compound  space group  system  functional  remark  result  experimental value
cubic perovskite AgNiF3  Pm-3m, #221  -  DFT (r2SCAN)  doubtful  hole effective mass (harmonic mean over directions) 8.273 mₑ  -
MgHg2S3  Cm, #8  -  DFT (PBEsol)  doubtful: it relaxed to a cell whose proportions differ from the given one's by over 8%  hole effective mass (harmonic mean over directions) 0.182 mₑ; modulus of rigidity (Hill average) 16.16 GPa; Hill Young's modulus E_H 44.43 GPa; frequency of the highest optical mode at Γ in the computed cell 337.7 cm^-1; relative energy vs. Imm2 ordering 1.152 meV per atom; polycrystalline Poisson's ratio ν (Hill average) 0.374  -
cubic CsPbBr3  Pm-3m  -4.5% uniaxial strain along [001]  DFT (r2SCAN)  -  hole effective mass (harmonic mean over directions) 0.153 mₑ; energy difference ΔE with respect to the unstrained lattice 15.50 meV per atom; axial stress under uniaxial loading (tensile positive) -2.810 GPa  unstrained CsPbBr3 (Pnma): hole mass 0.26 m_e (angle-resolved photoelectron spectroscopy)
Tl2NbO3F  I4mm, #107  -  DFT (LDA)  doubtful: it relaxed to a cell whose proportions differ from the given one's by over 8%  hole effective mass (harmonic mean over directions) 0.781 mₑ  -
C5H10N10O2  P-1, #2  -  DFT (LDA)  doubtful  hole effective mass (harmonic mean over directions) 4.659 mₑ  -
niobium oxytriiodide  C2, #5  -  r2SCAN+D3(BJ)  -  hole effective mass (harmonic mean over directions) 0.963 mₑ  -
CsHgN3O6  R3, #146  -3% biaxial strain in the (0001) plane  DFT (r2SCAN)  doubtful  hole effective mass (harmonic mean over directions) 1.317 mₑ  -
C4H20Cl6Ir2O6  P-1, #2  at 4 GPa  r2SCAN+D3(BJ)  doubtful  hole effective mass (harmonic mean over directions) 4.584 mₑ  -
H4Hg2N2BrCl  Pmm2, #25  -2.4% biaxial strain in the (001) plane  LAK  -  hole effective mass (harmonic mean over directions) 0.842 mₑ  -
cubic lead hafnate  Pm-3m, #221  -  HLE16  doubtful  hole effective mass (harmonic mean over directions) 2.000 mₑ  -
BaCdH4F8  F222  -  hybrid DFT (HSE06)  doubtful  hole effective mass (harmonic mean over directions) 4.857 mₑ  -
GeSi7  Cm  +0.8% biaxial strain in the (010) plane  DFT (LDA)  -  hole effective mass (harmonic mean over directions) 0.198 mₑ  -
ordered Hg0.2Mg0.4Zn0.4Se0.2Te0.8  Cm, #8  +2% biaxial strain in the (010) plane  DFT (r2SCAN)  -  hole effective mass (harmonic mean over directions) 0.238 mₑ; energy difference ΔE with respect to the unstrained lattice 5.903 meV per atom; ⟨σ_∥⟩ (tension positive) 1.564 GPa  -
TlKS  Pnma, #62  -  MS-PBEl  -  hole effective mass (harmonic mean over directions) 1.594 mₑ  -
lutetium oxybromide  Pmmn, #59  on the lattice of ScOBr  rVV10  -  hole effective mass (harmonic mean over directions) 0.675 mₑ  -
stannite-type CuMn2InSe4  -  +1% uniaxial strain along [110]  DFT (PBEsol)  -  hole effective mass (harmonic mean over directions) 2.772 mₑ; largest on-site spin moment 4.006 Bohr magnetons; energy difference ΔE with respect to the unstrained lattice 0.345 meV per atom; axial stress under uniaxial loading (tensile positive) 0.474 GPa  -